DFT results

## Y₂Ni₃MnGe₄ (P-4m2, #115), -2.4% biaxial strain in (001), no Poisson relaxation
GGA-PBEsol results
remark: doubtful
spin polarization around the Fermi energy: 4.64 %
strain-induced change in total energy: 16.54 meV atom⁻¹

## HfZrSnO6 (P3m1)
GGA-PBEsol results
E_f: -2.89 eV atom⁻¹

## Ba₂IrO₄ (I4/mmm, #139), ε_biax = -1% in the (001) plane
HSE results
computed energy gap: 0.00 eV
lab value: Ba2IrO4 (I4/mmm): band gap 0.11 eV (film, 295 K, optical absorption edge)

## NaIBr (Cm, #8)
HSE results
remark: doubtful
electron effective mass: 0.33 mₑ

## SiS (Cmc21), +1.5% uniaxial strain along [100]
HSE06+D3(BJ) results
remark: doubtful: the cells may differ in a second way, such as a distortion that only some of them made, so their differences needn't come from the stated change
computed smallest valence-to-conduction band gap at the same k-point: 0.780 eV

## chalcopyrite AgGaS2 (I-42d), -1.6% biaxial strain in the (110) plane
RS-DDH results
computed energy gap: 2.24 eV
lab value: unstrained AgGaS2 (chalcopyrite, I-42d): band gap 2.63 eV (direct)

## YbLa2O4I (P4/mmm), +2% biaxial strain in the (001) plane
HSE results
average volume per atom: 20.0 Å³/atom

## TiCoAl₂ (P4/mmm, #123)
HSE results
computed energy gap: 0.00 eV

## LaRu4Sb12 (Im-3)
r2SCAN+rVV10 results
E_f: -0.42 eV atom⁻¹

## B2 RhAl (Pm-3m), +0.75% biaxial strain in the (001) plane
AM05 results
average volume per atom: 13.2 Å³/atom

## rhombohedral LaOF (R-3m)
QSGW results
computed energy gap: 7.46 eV

## In₂ScPd₃ (P4/mmm, #123)
BEEF-vdW results
density of states within about 0.2 eV of the Fermi energy: 0.493 states/eV per atom
arithmetic mean of the Voigt and Reuss shear moduli: 36.93 GPa
modulus of elasticity (Hill average): 98.62 GPa
elastic tensor component C11: 132.0 GPa
elastic tensor component C12: 87.05 GPa
elastic tensor component C13: 80.37 GPa

## SrMgS2O8 (R-3)
PBEsol+D3(BJ) results
computed smallest valence-to-conduction band gap at the same k-point: 6.311 eV

## MgHg₃S₂Se₂ (R3m, #160)
r²SCAN results
average volume per atom: 27.0 Å³/atom

## Cu5Si (C2/m)
RPA@PBEsol results
remark: doubtful: it includes the strain energy of another functional's geometry
E_f: -0.04 eV atom⁻¹

## tetragonal scheelite bismuth vanadate
r²SCAN results
average volume per atom: 12.7 Å³/atom
lab value: BiVO4 (Pbcn): volume 13.46 Å³/atom (diffraction)

## Np2Te5 (P42/nmc), +1.5% uniaxial strain along [110]
PET-OMat-S (machine-learned potential) results
average volume per atom: 29.7 Å³/atom

## Ni₂Nb₂Si₃Ge (P4mm, #99)
GGA-PBEsol results
average volume per atom: 13.4 Å³/atom

## HgInTeI (P3m1, #156), ε_biax = -0.8% in the (0001) plane
DFT-LDA results
average volume per atom: 34.1 Å³/atom

## MgRhF₆ (R-3, #148)
HSE results
max. atomic spin moment m_s: 0.792 Bohr magnetons

## Cu₃AuAg₂Zn₈ (Pm, #6)
DFT-LDA results
remark: doubtful: the cell's symmetry or starting geometry may have kept it from a lower structure
density of states within about 0.4 eV of the Fermi energy: 0.249 states/eV per atom

## Co₂Cu₅Al (R-3m, #166), uniaxial strain ε = +1.5% along [0001]
r²SCAN results
density of states within about 0.2 eV of the Fermi energy: 0.452 states/eV per atom
spin polarization around the Fermi energy: -36.56 %
max. atomic spin moment m_s: 1.940 Bohr magnetons

## MgZrRhIn (F-43m)
r2SCAN+rVV10 results
average volume per atom: 17.8 Å³/atom

## manganese aluminum (MnAl) (P4/mmm, #123), uniaxial strain ε = +3% along [110]
GGA-PBEsol results
density of states within about 0.2 eV of the Fermi energy: 0.560 states/eV per atom
average band velocity magnitude at E_F: 4.422 10⁵ m/s
spin polarization around the Fermi energy: -42.57 %
max. atomic spin moment m_s: 2.250 Bohr magnetons
strain-induced change in total energy: 5.258 meV atom⁻¹
uniaxial stress σ (positive in tension): 4.749 GPa
lab value: unstrained MnAl (τ, P4/mmm): ordered moment 1.94 μB (for Mn)